Computed values

crystal, symmetry, theory, volume [Å³ per atom], measured
TiTe2, R-3m, r2SCAN+D4, 28.6, TiTe2 (P-3m1): volume = 26.76 Å³/atom (diffraction)
CrSrO2, #123, HSE06, 13.6, -